1. rhombohedral RbTbSe2 (space group R-3m): PBE0 volume 31 Å³ per atom [lab value: volume = 30.37 Å³/atom (153 K, diffraction)]
2. LaIr2 (space group Fd-3m): vdW-DF-cx lattice constant a 7.653 Å [lab value: a = 7.694 Å (single crystal, single-crystal X-ray diffraction)]
3. tetragonal Li2EuGeS4 (space group I-42m), on the r2SCAN structure: LC-ωPBE computed band gap 7.2 eV [lab value: optical gap = 2.54 eV (reported as an indirect gap, at an unstated temperature)]
4. Tm2CdS4 thiospinel: vdW-DF-cx volume 24 Å³ per atom
5. cubic CdS (space group F-43m): vdW-DF2 longitudinal speed of sound 3.93 km/s, transverse speed of sound 1.88 km/s, Debye temperature 205 K [lab value: CdS (hexagonal, class 6mm, P63mc): transverse speed of sound = 1800 m/s, or 1.8 km/s (piezoelectrically stiffened shear mode v4D); CdS (hexagonal, point group 6mm, P63mc): longitudinal speed of sound = 4500 m/s (single crystal, extensional mode); CdS (wurtzite, P63mc): Debye temperature = 220 K]
6. rock-salt BaTe (space group Fm-3m): HSE06+D3 lattice constant a 6.908 Å [lab value: a = 6.99 Å (powder, X-ray diffraction)]
7. D024 ZrPd3: PBE+D3 formation energy -0.9 eV per atom [lab value: formation enthalpy = -337.6 kJ/mol (powder, direct synthesis calorimetry)]
8. Lu5In3 (space group P63/mcm): r²SCAN0 volume 27 Å³ per atom
9. cubic V (space group Im-3m): DFT-PBEsol net magnetic moment 0.0 μB per atom
10. Sr3Cu2Sc2O5S2 (space group I4/mmm): DFT-PBEsol formation energy -2.5 eV per atom
11. Ba (space group Im-3m): DFT (LDA) longitudinal speed of sound 2.11 km/s, transverse speed of sound 1.24 km/s, Debye temperature 103 K [lab value: longitudinal speed of sound = 2.16 km/s, transverse speed of sound = 1.28 km/s, Debye temperature = 110.5 K (calorimetric, T^3 term of the low-temperature heat capacity)]
12. orthorhombic RuGa2 (space group Fddd): revTPSS formation energy -0.5 eV per atom [lab value: formation enthalpy = -123 kJ/mol (give or take 0.017, by direct synthesis calorimetry)]
13. orthorhombic Ag2CrO4: LAK lattice constant a 10.195 Å, lattice constant b 7.060 Å, lattice constant c 5.612 Å [lab value: a = 10.063, b = 7.029, c = 5.54 Å (on the paper's own axes)]
14. trigonal Zn3In2S6 (space group P3m1): r²SCAN0 volume 21 Å³ per atom [lab value: volume = 22.29 Å³/atom (diffraction)]
15. monoclinic K3Ta2AsS11 (space group Cc): LAK lattice constant a 14.474 Å, lattice constant b 12.654 Å, lattice constant c 9.704 Å, cell angle β 100.46 degrees
16. B2 CoAl (space group Pm-3m): HSEsol elastic constant C33 291 GPa, elastic constant C44 158 GPa, elastic constant C66 158 GPa
17. orthorhombic EuF3: r²SCAN+D4 volume 13 Å³ per atom [lab value: volume = 12.74 Å³/atom (diffraction)]
18. orthorhombic Ba2BiFeS5 (space group Pnma): PBE+D3 longitudinal speed of sound 3.46 km/s, transverse speed of sound 1.97 km/s, Debye temperature 217 K
19. cubic KB6 (space group Pm-3m): r²SCAN+D3 lattice constant a 4.196 Å [lab value: a = 4.232 Å (CaB6 type, 300 K, X-ray diffraction)]
20. triclinic Pb2V2O5(SeO3)2 (space group P-1): optB86b-vdW volume 14 Å³ per atom [lab value: volume = 14.04 Å³/atom (293 K, diffraction)]
21. Heusler Ru2MnSi (space group Fm-3m): DFT-HSE06 spin moment of Mn 3.69 μB
22. brucite Mg(OH)2 (space group P-3m1): DFT (LDA) formation energy -2.0 eV per atom [lab value: formation enthalpy = -924.54 kJ/mol (298.15 K)]
23. Be3Mn4Si3O12S (space group P-43n): LAK bulk modulus 124 GPa [lab value: bulk modulus = 111 GPa (helvite, single crystal, single-crystal compression)]
24. wurtz-stannite Li2CdGeS4, on the r2SCAN structure: evGW0 computed band gap 4.3 eV [lab value: band gap = 3.15 eV]
25. akimotoite (MgSiO3) (space group R-3): HSEsol computed least direct gap 8.43 eV [lab value: MgSiO3 (enstatite, Pbca): band gap = 8.8 eV (300 K, normal-incidence specular reflectance)]
26. monoclinic RbPb2Cl5 (space group P21/c): PBE0 computed least direct gap 5.47 eV [lab value: band gap = 4.83 eV (monoclinic)]
27. orthorhombic HoFeO3 (space group Pnma): DFT (LDA) (remark: 4f moments left out) spin moment of Fe 0.80 μB [lab value: ordered moment = 4.6 μB (for Fe, neutron diffraction)]
28. alpha-Ti (space group P63/mmc): SCAN bulk modulus 118 GPa [lab value: bulk modulus = 108 GPa (polycrystal, annealed, commercial purity)]
29. Heusler Ru2MnGa (space group Fm-3m): RPBE lattice constant a 6.029 Å [lab value: a = 5.992 Å (L21, 298 K)]
30. kagome Fe3Sn2 (space group R-3m): r²SCAN+rVV10 net magnetic moment 1.4 μB per atom [lab value: net moment = 1.18 μB/atom (roughly, at 5 K)]
31. tetragonal KAg2SbS4 (space group I-42m): r²SCANh computed band gap 1.4 eV
32. CsCl-type CsBr: HSE06+D3 lattice constant a 4.233 Å [lab value: a = 4.29 Å (cubic CsCl type, quoted experimental value)]